tetragonal Be₃CoO₄ (space group I-42m) by DFT (r2SCAN) → directional harmonic mean hole mass ⟨1/mh*⟩⁻¹ 6.287 m0, largest on-site spin moment 2.353 Bohr magnetons
rhombohedral La₄Y₂O₉ (space group R3), under biaxial strain of +1% in the (0001) plane by DFT (PBEsol) (remark: doubtful) → directional harmonic mean hole mass ⟨1/mh*⟩⁻¹ 2.785 m0
trigonal ScInAl₂O₆ (space group P-3m1) by DFT (PBEsol) (remark: without LO-TO splitting) → highest Γ-point phonon frequency 774 1/cm
orthorhombic Re₅FeSn₂ (space group Amm2), at 15 gigapascals by DFT (r2SCAN) → density of states N(E) averaged over approximately EF ± 0.2 eV 0.766 states/eV per atom, spin polarization near EF -8.99 %, largest on-site spin moment 2.432 Bohr magnetons
monoclinic PtNiGeSi (space group P2₁), under biaxial strain of +1% in the (100) plane by WC (remark: doubtful: it includes the strain energy of another functional's geometry) → E_strained − E_unstrained 0.047 meV/atom
trigonal MnAs₂O₆ (space group P-31m) by DFT (PBE) → a-axis length 4.885 Å, c 4.738 Å, calculated density 5.102 g/cm3, average nearest-neighbor distance 1.908 Å; vs experimental value: a = 4.796, c = 4.692 Å (neutron powder diffraction)
SnS2, sheet by TPSS → softest optical mode frequency at q = 0 (negative if unstable) 190.0 1/cm
hexagonal MoSeTe (space group P-6m2) by rev-vdW-DF2 → K0 45 GPa
HfPtS2Te2, sheet, +3% uniaxial strain in its plane, at right angles to a shortest lattice vector, other dimensions held by DFT (PBEsol) (remark: doubtful) → IP 3.92 eV
trigonal ordered Ti₀.₅Zr₀.₅S₂ (space group P-3m1), under biaxial strain of +1.2% in the (0001) plane by PBE+D3(BJ) (remark: doubtful: the gap is so narrow that the bands may be crossed or inverted) → calculated direct band gap 0.187 eV
rhombohedral ScLuO₃ (space group R3) by DFT (r2SCAN) → calculated density 7.010 g/cm3, average nearest-neighbor distance 2.099 Å, a-axis length 5.497 Å, c 29.10 Å
monoclinic ordered NiSn₀.₇₅Si₀.₂₅ (space group Pm), under biaxial strain of +3% in the (010) plane, other dimensions fixed by DFT (PBEsol) → density of states N(E) averaged over approximately EF ± 0.2 eV 0.317 states/eV per atom, E_strained − E_unstrained 19.99 meV/atom, mean biaxial stress (tension positive) 6.468 GPa
trigonal LaAl₂Ge₂ (space group P-3m1) by RPBE (remark: doubtful: it includes the strain energy of another functional's geometry) → formation energy per atom -0.44 eV per atom
NaLiS2 (space group P63/mmc), -3% biaxial strain in the (0001) plane by WC → effective mass of electrons 0.34 m0
TiVO4 (space group Cmmm) by DFT (PBE) → density of states N(E) averaged over approximately EF ± 0.2 eV 0.462 states/eV per atom, spin polarization near EF 99.04 %, largest on-site spin moment 0.828 Bohr magnetons
MgGeN2 (space group P-6m2) by HSE06+D3(BJ) → calculated Eg 0.00 eV; vs experimental value: MgGeN2 (Pna21): band gap 4.28 eV (film, optical transmittance)